{"formula": "monoclinic LiPoO2Br (010)", "sg": "#11", "case": "4.1 Å film", "xc": "BEEF-vdW", "calculated E_gap [eV]": 2.8}
{"formula": "hexagonal PbCdSe2 (10-10)", "sg": "#186", "case": "3.7 Å film", "xc": "r2SCAN meta-GGA", "calculated E_gap [eV]": 1.6}
{"formula": "YNi2Ga", "sg": "P63/mmc", "case": "(10-10) surface, 10.6 Å film", "xc": "HSE06 hybrid DFT", "calculated E_gap [eV]": 0.0}
{"formula": "tetragonal K2CdGeSe4", "sg": "#121", "xc": "r2SCAN meta-GGA", "calculated E_gap [eV]": 2.1}
{"formula": "BaAgZn2", "sg": "R3m", "case": "(11-20) surface, 11.2 Å film", "xc": "r2SCAN meta-GGA", "calculated E_gap [eV]": 0.0}
{"formula": "orthorhombic La4PSb2As", "sg": "#65", "xc": "HSE06 hybrid DFT", "calculated E_gap [eV]": 0.0}
{"formula": "monoclinic YAu4 (100)", "sg": "#12", "case": "10.0 Å film", "xc": "HSE06 hybrid DFT", "calculated E_gap [eV]": 0.0}
{"formula": "orthorhombic ZrGe3 (001)", "sg": "#63", "case": "7.6 Å film", "xc": "HSE06 hybrid DFT", "calculated E_gap [eV]": 0.0}
{"formula": "TaNbC2", "sg": "I41/amd", "case": "(001) surface, 6.7 Å film", "xc": "GGA-PBEsol", "calculated E_gap [eV]": 0.0}
{"formula": "orthorhombic Ca4PbGeO8", "sg": "#65", "xc": "HSE06 hybrid DFT", "calculated E_gap [eV]": 3.5}
{"formula": "monoclinic Mo2TaNbAs6", "sg": "#8", "xc": "HSE06 hybrid DFT", "calculated E_gap [eV]": 0.0}
{"formula": "monoclinic ordered HfS1.5Te0.5", "sg": "#6", "case": "two-dimensional (2D) nanosheet, 2 layers", "xc": "HSE06+D3", "calculated E_gap [eV]": 0.4}
{"formula": "rhombohedral KO3I", "measured": "KO3I (P1): optical gap = 4.02 eV (single crystal, 298 K, optical absorption edge)", "xc": "DFT-LDA", "calculated E_gap [eV]": 2.5}
{"formula": "3R-CuAlO2 (11-20)", "case": "10.0 Å film", "xc": "HSE06 hybrid DFT", "calculated E_gap [eV]": 3.1}
{"formula": "rhombohedral CdCl2", "sg": "#166", "measured": "band gap = 6.4 eV (single crystal, near-normal-incidence reflectance)", "xc": "HSE06@PBE", "calculated E_gap [eV]": 4.8}
{"formula": "Be2Mg4Te3Se2S", "sg": "Cm", "xc": "r2SCAN meta-GGA", "calculated E_gap [eV]": 2.4}
{"formula": "Sn2HfSiO6", "sg": "R3", "case": "sheet, 1 layer", "xc": "HSE06 hybrid DFT", "calculated E_gap [eV]": 4.8}
{"formula": "monoclinic Cd2Hg2STe3 (010)", "sg": "#8", "case": "4.5 Å film", "xc": "HISS", "calculated E_gap [eV]": 2.6}
{"formula": "triclinic MoOICl3", "sg": "#1", "xc": "HSE06 hybrid DFT", "calculated E_gap [eV]": 0.9}
{"formula": "MnNi4Si6", "sg": "I-42m", "xc": "DFT-LDA", "calculated E_gap [eV]": 0.0}
{"formula": "tetragonal LaRuCoB2 (100)", "sg": "#119", "case": "9.4 Å film", "xc": "r2SCAN meta-GGA", "calculated E_gap [eV]": 0.0}
{"formula": "monoclinic ordered CaAs1.75P0.25", "sg": "#8", "xc": "HSE06 hybrid DFT", "calculated E_gap [eV]": 0.0}
{"formula": "hexagonal CuSe2 (11-20)", "sg": "#194", "case": "9.5 Å film", "measured": "bulk CuSe2 (phase not stated): band gap = 0 eV (a metal, no gap)", "xc": "HSE06 hybrid DFT", "calculated E_gap [eV]": 0.0}
{"formula": "YMn2B2", "sg": "I4/mmm", "case": "(100) surface, 6.9 Å film", "xc": "HSE06 hybrid DFT", "calculated E_gap [eV]": 0.0}